DFT results

| formula | space group | case | method | remark | result | lab value |
|---|---|---|---|---|---|---|
| titanium orthosilicate (TiSiO4) | Pnc2 | - | r2SCAN+D3(BJ)-ATM | - | hole effective mass (harmonic mean over directions) 1.450 m0 | - |
| Cu2SnCl6 | R3 | +1.5% biaxial strain in the (0001) plane | RS-DDH | - | calculated smallest valence-to-conduction band gap at the same k-point 2.606 eV | - |
| delafossite YCuO2 | R-3m | (11-20)-plane biaxial strain: +2% | DFT-PBEsol | - | static dielectric constant κ 12 | - |
| zinc(II) sulfide (ZnS) | P3m1 | sheared by +5.4% between the [0001] and [1-100] axes | GW (G0W0 from r2SCAN) | - | calculated smallest valence-to-conduction band gap at the same k-point 3.536 eV | unstrained ZnS (β, F-43m): band gap 3.54 eV (300 K) |
| BaSiClF5 | I4mm | - | PET-MAD-S 1.6+D3(BJ) (machine-learned potential) | - | volume per atom 21 Å³ per atom | - |
| TiMo2Cr | P4/mmm | - | MS0 | - | ΔE_f 0.0 eV atom⁻¹ | - |
| Zn7Se5Te2 | R3m | - | PET-OMat-S+D3(BJ) (machine-learned potential) | without LO-TO splitting | highest phonon wavenumber at q = 0 (without LO–TO splitting) 238 cm⁻¹ | - |
| Sn5SSe3Te | R3m | - | r2SCAN+SOC | doubtful: it includes the strain energy of another functional's geometry | ΔE_f -0.4 eV atom⁻¹ | - |
| SrCdF4 | I41/a | - | PET-MAD-S 1.6+D3(BJ) (machine-learned potential) | doubtful | isotropic shear modulus μ (Hill approximation) 23.68 GPa; modulus of elasticity (Hill average) 65.29 GPa; elastic tensor component C11 148.6 GPa; elastic tensor component C12 59.53 GPa; elastic tensor component C13 64.35 GPa; elastic tensor component C33 132.9 GPa | - |
| InAsO3 | R3m | - | MACE-MPA-0 (machine-learned potential) | - | frequency of the lowest Γ-point optical mode (negative values denote imaginary frequencies) 122.3 cm⁻¹ | - |
| As2Se3 | P-3m1 | at 1 GPa | rev-vdW-DF2 | - | volume per atom 23 Å³ per atom | As2Se3 (P21/c) at ambient pressure: volume 25.93 Å³/atom (diffraction) |
| BaSr2Sc4O9 | R-3m | - | DFT-r2SCAN | - | ΔE_f -3.5 eV atom⁻¹ | - |
| Zr2TiPt | P4/mmm | - | r2SCAN+rVV10 | doubtful: it includes the strain energy of another functional's geometry | ΔE_f -0.6 eV atom⁻¹ | - |
| MgLaNi2Ge2 | P-3m1 | - | DFT-r2SCAN | - | mass per unit volume 6.677 g/cm³; mean nearest-neighbour (NN) spacing 2.594 Å; lattice constant a 4.167 Å; cell parameter along the c axis 7.042 Å; mean Ge-site bond distance (CN = 4) 2.461 Å | - |
| laitakarite (Bi4Se3) | R-3m | [1-100] axis strained uniaxially by -3% | PBE0 | - | calculated smallest valence-to-conduction band gap at the same k-point 0.634 eV | - |
| Ta3RhPt2 | P4/mmm | - | PBEsol+SOC | doubtful: it includes the strain energy of another functional's geometry | ΔE_f -0.6 eV atom⁻¹ | - |